hexagonal LaSeH (P-6m2, No. 187) was studied in WC, where its mean atomic volume equals 19 Å^3/atom.

monoclinic C16H10HgN4S4 (C2, No. 5) (at 1 GPa) was studied in r²SCAN+D3(BJ), where its mean atomic volume equals 11 Å^3/atom. Measurements on C16H10HgN4S4 (C2) at ambient pressure find a volume of 12.51 Å³/atom (105 K, diffraction).

Within DFT-r2SCAN, orthorhombic Cu2ZnSnS4 (Ama2, No. 40) (+1.6% uniaxial strain along [100]) is found to have a mean atomic volume of 20 Å^3/atom. Experimentally, unstrained Cu2ZnSnS4 (I-4) has a volume of 20.02 Å³/atom (293 K, diffraction).

monoclinic MnFe6 (C2/m, No. 12) (+1% uniaxial strain along [010]) was studied in DFT-PBEsol (remark: not the ground state; doubtful), where its mean atomic volume equals 10 Å^3/atom.

Within TPSS, hexagonal Cd2WNbN4 (P-6m2, No. 187) (at 10 GPa) is found to have a mean atomic volume of 11 Å^3/atom.

monoclinic ordered Ga0.25In0.25Al0.5N (C2/m, No. 12) was studied in DFT-PBEsol, where its mean atomic volume equals 10 Å^3/atom.

trigonal Hf3SnS5Se3 (P3m1, No. 156) was studied in rev-vdW-DF2, where its mean atomic volume equals 23 Å^3/atom.

rhombohedral TiSn2S3Se3 (R3, No. 146) (-1% uniaxial strain along [11-20]) was studied in rev-vdW-DF2, where its mean atomic volume equals 24 Å^3/atom.

monoclinic BiSe2 (C2/m, No. 12) was studied in HSE06+D3, where its mean atomic volume equals 28 Å^3/atom.

Within rev-vdW-DF2, rhombohedral Ag2TeCl6 (R-3, No. 148) (+1% biaxial strain in the (11-20) plane) is found to have a mean atomic volume of 26 Å^3/atom.

Within DFT-r2SCAN, Pd6Se (R-3m) (+1% uniaxial strain along [1-100]) is found to have a mean atomic volume of 15 Å^3/atom.

orthorhombic LaFeIrSi2 (F222, No. 22) (F222 order) was studied in DFT-r2SCAN, where its mean atomic volume equals 17 Å^3/atom.